DFT results

## orthorhombic AgBF4 (silver fluoborate) (Cmcm)
PBEsol results
bulk elastic modulus: 32 GPa

## cubic CuS (copper(II) sulphide) (F-43m)
r2SCAN+D3(BJ) results
formation energy: -0.31 eV atom⁻¹
observed: CuS (hexagonal, P63/mmc): formation enthalpy -53 kJ/mol

## NbRuO4 (Cmmm), -0.5% biaxial strain in the (010) plane
PBEsol results
mean atomic volume: 10.9 A^3/atom

## trigonal SrNbSbS6 (P312), -1.5% uniaxial strain along [0001]
LDA results
remark: doubtful
D(E) averaged from about 0.2 eV below to about 0.2 eV above EF: 0.118 states/eV per atom

## hexagonal ZnSnN2 (zinc tin nitride) (P-6m2), +2% uniaxial strain along [1-100], other dimensions held
PBEsol results
total energy per atom referenced to zero strain: 3.411 meV/atom
applied uniaxial stress (σ > 0 for tension): 4.327 GPa

## Fe3CoNi3 (Cm)
EAM (force field) results
frequency of the lowest Γ-point optical mode (negative values denote imaginary frequencies): 129.3 cm^-1

## As2O3 (arsenious oxide), 2D sheet
PBEsol+D3 results
VBM depth below vacuum: 6.08 eV

## orthorhombic Zr2Mo2InTe8 (Imm2), +1% biaxial strain in the (001) plane
PBE results
largest Mo–ligand distance in the first coordination shell: 3.290 Å
εzz (z normal to the (001) plane): -0.867 %

## rock-salt chromium(III) nitride (Fm-3m)
PBEsol results
remark: not the ground state
D(E) averaged from about 0.2 eV below to about 0.2 eV above EF: 1.159 states/eV per atom
mean carrier speed at the Fermi energy: 2.516 10⁵ m/s
degree of spin polarisation around EF: 55.36 %
maximum spin magnetic moment on a single atom: 1.748 μ_B
observed: ordered moment 2.4 μB (for Cr, in the orthorhombic phase below the Néel point, by neutron diffraction)

## WSnSe4 (P-6m2)
rev-vdW-DF2 results
unit-cell parameter a: 3.515 Å
lattice parameter c: 12.94 Å
volumetric mass density: 7.421 g/cm^3
mean nearest-neighbour (NN) spacing: 2.657 Å

## YAu2Si2 (I4/mmm)
PBEsol results
volumetric mass density: 9.948 g/cm^3
mean nearest-neighbour (NN) spacing: 2.563 Å
unit-cell parameter a: 4.214 Å
lattice parameter c: 10.13 Å
avg. NN distance at the Au site (4 neighbors): 2.524 Å
observed: a = 4.23, c = 10.18 Å (ThCr2Si2 type, X-ray powder diffraction)

## cubic HfN (hafnium(III) nitride) (Fm-3m), on the lattice of TiN
PBE results
remark: without LO-TO splitting
maximum zone-center phonon frequency (no LO-TO splitting): 687 cm^-1

## HgZn3Te4 (Amm2), -3% uniaxial strain along [010], other dimensions held
PET-MAD-S 1.6 (machine-learned potential) results
total energy per atom referenced to zero strain: 6.847 meV/atom
applied uniaxial stress (σ > 0 for tension): -2.458 GPa

## NaAgCl2 (P3m1)
MACE-MPA-0 (machine-learned potential) results
frequency of the lowest Γ-point optical mode (negative values denote imaginary frequencies): 32.11 cm^-1

## monoclinic BaSeS (Cc)
r²SCAN results
electron effective mass m*: 0.35 m0

## hexagonal Co6Sn4C (P6_3/mmc)
PBE results
mean atomic volume: 14.5 A^3/atom

## orthorhombic Ta2O5 (ditantalum pentoxide) (Pmmn), +1% biaxial strain in the (100) plane
PBEsol0 results
calculated band-gap energy: 4.43 eV
observed: unstrained Ta2O5 (phase not stated): band gap 4.0 eV (approximate)

## orthorhombic SnPbSi2O8 (Imm2)
PBEsol results
mh* (harmonic average over directions): 1.479 m0

## Mo2ReS3Se3, 2D sheet, -1.5% biaxial strain in its plane
PBEsol results
total energy per atom referenced to zero strain: 2.748 meV/atom
average in-plane stress (tensile positive): -0.686 N/m

## MgCaZnO3 (P3m1)
MACE-MPA-0 (machine-learned potential) results
mean atomic volume: 14.2 A^3/atom

## monoclinic SrNb2C2 (P2/m), +2% biaxial strain in the (010) plane
r²SCAN results
largest C–ligand distance in the first coordination shell: 2.176 Å
εzz (z normal to the (010) plane): -1.246 %

## monoclinic Cd4SSeTe2 (Pm)
PBEsol results
frequency of the lowest Γ-point optical mode (negative values denote imaginary frequencies): 24.05 cm^-1

## Cr2Te3 (R-3)
HSE06 results
net magnetization: 1.21 μB/atom
observed: CrTe1.5 (alloy, P-31c): saturation moment per atom 0.72 μB (5 K, magnetisation isotherm)

## orthorhombic PdCuSn8 (C222)
PBEsol results
mean atomic volume: 23.9 A^3/atom